crystal	symmetry	case	expt.	functional	remark	result
ordered Mg0.25Cd0.25Hg0.5Se	P-1	(010) in-plane biaxial strain of -2.4%	-	r²SCAN	-	longest distance from Hg to its first shell of neighbours 2.502 Å; strain normal to the (010) plane 1.879 %
In2CS	I-42d	-	-	WC	-	volume 20.4 Å³/atom
Ta2MoAl7Co	Cm	-	-	r²SCAN	-	mean distance from the Ta site to its 12 nearest neighbours 2.789 Å
C32H34N2O2Te2	P-1	-	-	rVV10	doubtful	mean electron effective mass 2.85 m_e
MgBe3Se4	P-43m	(001) in-plane biaxial strain of +3%	-	GGA-PBEsol	-	mean electron effective mass 0.45 m_e
Ti3Ag2	I4/mmm	-	-	r²SCAN	-	density of states within about 0.2 eV of the Fermi level 0.987 states/eV per atom
ordered Mg0.5Zn0.5S	P-4m2	(001) in-plane biaxial strain of +0.75%	-	SCAN	-	volume 21.0 Å³/atom
La2ZrO2	I4/mmm	-	-	AM05	-	density of states within about 0.2 eV of the Fermi level 1.585 states/eV per atom
ReWSe4	P-3m1	-	-	rev-vdW-DF2	-	density 9.332 g/cm³; mean distance to the nearest neighbour 2.538 Å; lattice constant a 3.300 Å; lattice constant c 25.89 Å; mean distance from the Se site to its 3 nearest neighbours 2.541 Å
SrCuAsF	P4/nmm	-	-	PET-MAD-S 1.6 (machine-learned potential)	-	volume 18.2 Å³/atom
ordered In0.5Ga0.5Se0.875Te0.125	P3m1	-	-	TM	doubtful: it includes the strain energy of another functional's geometry	formation energy -0.47 eV/atom
4H-germanium	-	applied [11-20]–[1-100] shear of +4.5%	-	r2SCANh	-	computed band gap 0.46 eV
MgIn2HfO6	R-3	-	-	r²SCAN	doubtful: the cells may differ in a second way, such as a distortion that only some of them made, so their differences needn't come from the stated change	elastic constant C44 74.87 GPa
C9H7Bi3	P-1	-	-	BEEF-vdW	-	density of states within about 0.4 eV of the Fermi level 0.135 states/eV per atom
ordered TaGaOBr0.5Cl3.5	P1	-	-	r2SCAN+rVV10	-	lattice constant a 6.500 Å; lattice constant b 7.711 Å; lattice constant c 8.079 Å; density 4.405 g/cm³; mean distance to the nearest neighbour 2.320 Å
Mn2FePtNi2	P4mm	-	-	GGA-PBEsol	-	formation energy -0.03 eV/atom
Ta3W3Mo2	Immm	-	-	MACE-MPA-0 (machine-learned potential)	-	formation energy -0.12 eV/atom
LaTiPt2Ge2	P-3m1	-	-	BLYP	-	density of states within about 0.2 eV of the Fermi level 0.680 states/eV per atom
HfMo2Se2Te4	P3m1	-	-	PBEsol+DMFT	-	largest lasting moment of a d shell in the paramagnet 0.057 μB; largest instantaneous moment of a d shell 1.813 μB; mass enhancement of the quasiparticles 1.036
Ta3NbW2C3	P3m1	-	-	MACE-MPA-0 (machine-learned potential)	-	formation energy -0.43 eV/atom
ordered Sc0.75Al0.125Ga0.125N	C2	-	-	r²SCAN	-	hole mass (harmonic mean over directions) 0.476 m_e
27H-SiC	P3m1	-0.5% biaxial strain in the (0001) plane	unstrained SiC (R3m): volume 10.33 Å³/atom (diffraction)	HSE	-	volume 10.2 Å³/atom
orthorhombic CaZrO3	Pnma	-	-	MS0	-	computed smallest direct gap 4.558 eV
RhAuCu4	Pmmm	-	-	r²SCAN	-	volume 13.0 Å³/atom